Simulation summary

At the DFT-r2SCAN level, W2RhCuAl8 (P312, no. 149) shows a volume of 14.7 Å³ per atom.
At the DFT (LDA) level, Sn2ZrS3Se3 (P3m1, no. 156) (P = 2 GPa) shows a volume of 21.8 Å³ per atom.
At the DFT-r2SCAN level, CsAg2Cl3 (Immm, no. 71) shows a directional harmonic mean hole mass ⟨1/mh*⟩⁻¹ of 1.061 m_0.
According to DFT-PBEsol, MgTiRu2 (P4/mmm, no. 123) (at the lattice parameters of MgVRu2) has a ρλ perpendicular to the c-axis of 7.043 10⁻¹⁶ Ω m² and a ρλ product along [001] of 6.235 10⁻¹⁶ Ω m².
At the DFT-PBEsol level, Zn3Y (Pm-3m, no. 221) shows a lowest optical phonon frequency at Γ (imaginary shown as negative) of 57.58 cm^-1.
According to DFT-r2SCAN, AlB2N3 (P3m1, no. 156) (P = 2.5 GPa) has a change in cell volume of -0.832 %.
At the MACE-MPA-0 (machine-learned potential) level, TiIn3 (I4/mmm, no. 139) shows a lowest optical phonon frequency at Γ (imaginary shown as negative) of 72.45 cm^-1.
According to DFT-HSE06, HfTiSi (Ima2, no. 46) (remark: without LO-TO splitting) has a maximum zone-center phonon frequency (no LO-TO splitting) of 400 cm^-1.
According to r2SCAN+D3(BJ), Sc4SSe3Te2 (R3m, no. 160) has a calculated band-gap energy of 0.82 eV.
According to DFT-HSE06, Cd3HgTe4 (R3m) (+0.75% uniaxial strain along [1-100]) has a mean lateral strain ε_lat of -0.242 %.
According to DFT-PBEsol, stannic oxide (P42/nmc, no. 137) has a volume of 11.4 Å³ per atom. Measurements on SnO2 (P42/mnm) find a volume of 11.91 Å³/atom (diffraction).
At the SevenNet-0 (machine-learned potential) level, Cd2PbSiPAs3 (P1, no. 1) shows a polycrystalline shear modulus in the Voigt-Reuss-Hill approximation of 8.92 GPa, a VRH-averaged elastic modulus E of 25.10 GPa, a highest Γ-point phonon frequency of the simulation cell of 409.9 cm^-1, a νH of 0.407, a vL (polycrystal) of 3.244 km s⁻¹ and a polycrystalline shear wave velocity of 1.285 km s⁻¹.